DFT results

Q: What does HSE06@PBE give for GeMgO3 [R32]?
A: The calculated band gap is 4.4 eV.
When GeMgO3 (Pbca) is measured, the optical gap is 5.68 eV (polycrystal, 295 K, diffuse reflectance).

Task: estimate the LDA result for MoS2Te2W [P3m1].
Answer: calculated widest gap near the Fermi level 0.457 eV and calculated gap between filled and empty levels 0.457 eV

Task: estimate the LDA result for the (11-20) surface of ilmenite-type ZnGeO3 [R-3] (5.0 Å film).
Answer: calculated smallest direct gap 1.969 eV

Q: What does PBE give for the (001) surface of thenardite (Na2O4S) (15.6 Å film)?
A: The mean distance to the nearest neighbour is 1.747 Å, the distance between the film's outermost nuclei is 14.22 Å and the shortest distance between two atoms is 1.497 Å.

Task: estimate the HSE06@PBE result for the (110) surface of orthorhombic tridymite (O2Si) [C2221] (4.3 Å film).
Answer: calculated smallest direct gap 7.407 eV
In experiments on bulk O2Si (P42/mnm), the optical gap is 8.75 eV (single crystal, 290 K, optical absorption threshold).

Task: estimate the vdW-DF-cx result for a 2D form of Se4SnV [P2/m] (2 layers).
Answer: magnetic moment 0.1 μB/atom

Q: What does vdW-DF give for Co2In9K [P6/mmm]?
A: The density of states within about 0.4 eV of the Fermi level is 0.322 states/eV per atom.

Task: estimate the PBE result for Ge4SSnTe4 [Cm].
Answer: lattice constant a 7.688 Å, lattice constant b 4.203 Å, lattice constant c 17.23 Å, density 5.716 g/cm³, mean distance to the nearest neighbour 2.761 Å and β of the conventional cell 96.75 °